{"formula": "Pd2CoHf6", "sg": "Amm2", "case": "(010) face, 6.9 Å slab", "xc": "HSEsol", "theoretical bandgap energy [eV]": 0.00}
{"formula": "Mo2SSeTe2", "sg": "C2/m", "case": "2D slab, 1L", "xc": "DFT-LDA", "theoretical bandgap energy [eV]": 1.24}
{"formula": "Al2NAs", "sg": "Pmn21", "xc": "HSE06 hybrid DFT", "theoretical bandgap energy [eV]": 0.00}
{"formula": "Al2NiTa", "sg": "P4/mmm", "case": "(110) face, 8.0 Å slab", "xc": "vdW-DF-C09", "theoretical bandgap energy [eV]": 0.00}
{"formula": "In2AuPd", "sg": "P4/mmm", "case": "(110) face, 7.0 Å slab", "xc": "HSE12", "theoretical bandgap energy [eV]": 0.00}
{"formula": "InSbTe2", "sg": "R3m", "case": "(11-20) face, 10.7 Å slab", "xc": "vdW-DF-cx", "remark": "doubtful: the gap is so narrow that the bands may be crossed or inverted", "theoretical bandgap energy [eV]": 0.11}
{"formula": "Sb3Te2Se2", "sg": "C2/m", "case": "(001) face, 14.3 Å slab", "xc": "r2SCAN+D3(BJ)-ATM", "theoretical bandgap energy [eV]": 0.00}
{"formula": "Zn3Se2Te", "sg": "I-4m2", "case": "(100) surface, 6.1 Å film", "xc": "N12", "theoretical bandgap energy [eV]": 1.70}
{"formula": "La2Sb", "sg": "P4/nmm", "case": "(101) face, 4.1 Å slab", "xc": "HSE06 hybrid DFT", "theoretical bandgap energy [eV]": 0.00, "expt.": "bulk La2Sb (I4/mmm): band gap 0 eV (a metal, no gap)"}
{"formula": "CaCu4Zn2", "sg": "I4/mmm", "case": "(101) surface, 11.7 Å film", "xc": "HSE12s", "theoretical bandgap energy [eV]": 0.00}
{"formula": "Mn3NbTi2", "sg": "P4/mmm", "xc": "AM05", "theoretical bandgap energy [eV]": 0.00}
{"formula": "AuRhO2", "sg": "P63/mmc", "case": "(10-10) surface, 5.3 Å film", "xc": "HISS+SOC", "theoretical bandgap energy [eV]": 1.31}
{"formula": "HfZrTi2S8", "sg": "P2/m", "xc": "HSE06+D3(BJ)", "theoretical bandgap energy [eV]": 1.04}
{"formula": "Hf5S6Se4", "sg": "C2/m", "case": "sheet, 1 layer", "xc": "rVV10", "theoretical bandgap energy [eV]": 0.91, "expt.": "bulk HfS1.2Se0.8 (alloy, CdI2-type layered hexagonal, P-3m1): band gap 1.66 eV (300 K, optical absorption)"}
{"formula": "Al5Cu2", "sg": "I4/mmm", "case": "(110) face, 9.9 Å slab", "xc": "HSEsol", "theoretical bandgap energy [eV]": 0.00}
{"formula": "W5TaAs6", "sg": "Amm2", "xc": "HSE06 hybrid DFT", "theoretical bandgap energy [eV]": 0.00}
{"formula": "CdK2GeO4", "sg": "I-4", "case": "(100) face, 11.8 Å slab", "xc": "vdW-DF2", "theoretical bandgap energy [eV]": 1.96}
{"formula": "PtRh2Ru", "sg": "P4mm", "case": "(110) face, 7.6 Å slab", "xc": "TM", "theoretical bandgap energy [eV]": 0.00}
{"formula": "Mo2FeKO8", "sg": "P-3m1", "case": "(10-10) face, 4.9 Å slab", "xc": "vdW-DF2", "remark": "doubtful: the gap is so narrow that the bands may be crossed or inverted", "theoretical bandgap energy [eV]": 0.11}
{"formula": "In3Ga3Se4Te2", "sg": "Cm", "case": "sheet, 2 layers", "xc": "r2SCAN+D3(BJ)", "theoretical bandgap energy [eV]": 1.41}
{"formula": "Pd2Te3", "sg": "R-3", "case": "(11-20) face, 10.6 Å slab", "xc": "r2SCAN meta-GGA", "theoretical bandgap energy [eV]": 0.00}
{"formula": "AgMnSe2", "sg": "R3m", "xc": "HISS", "remark": "not the ground state", "theoretical bandgap energy [eV]": 0.00}
{"formula": "Au2CsP", "sg": "Cmcm", "xc": "rev-vdW-DF2", "theoretical bandgap energy [eV]": 0.94}
{"formula": "Zn2Cd4BeMgTe8", "sg": "Cm", "xc": "DFT (PBEsol)", "theoretical bandgap energy [eV]": 0.97}
{"formula": "NiPS", "sg": "P21/c", "case": "(110) face, 7.7 Å slab", "xc": "DFT (PBEsol)", "theoretical bandgap energy [eV]": 0.00}
{"formula": "B19′ PdTi", "case": "(010) face, 11.3 Å slab", "xc": "MS-PBEl", "theoretical bandgap energy [eV]": 0.00}
{"formula": "AlP", "sg": "P42/mnm", "case": "(001) face, 3.9 Å slab", "xc": "HISS", "theoretical bandgap energy [eV]": 3.47, "expt.": "bulk AlP (phase not stated): band gap 2.5 eV (rounded value)"}
{"formula": "Ag2CdI4", "sg": "I-42m", "xc": "GFN1-xTB (tight binding)", "theoretical bandgap energy [eV]": 2.75}
{"formula": "CuPd2Ca2", "sg": "Immm", "xc": "HISS", "theoretical bandgap energy [eV]": 0.00}
{"formula": "GdNbO4", "sg": "C2/c", "case": "(010) surface, 5.5 Å film", "xc": "HISS", "theoretical bandgap energy [eV]": 6.31, "expt.": "bulk GdNbO4 (monoclinic fergusonite, C2/c): band gap 4.93 eV (powder, UV-vis diffuse reflectance)"}
{"formula": "CaRbCl3", "sg": "R3c", "case": "(11-20) face, 15.1 Å slab", "xc": "r2SCAN meta-GGA", "theoretical bandgap energy [eV]": 5.61}
{"formula": "SbS2", "sg": "C2/m", "case": "2D slab, 1L", "xc": "HSEsol", "theoretical bandgap energy [eV]": 2.10}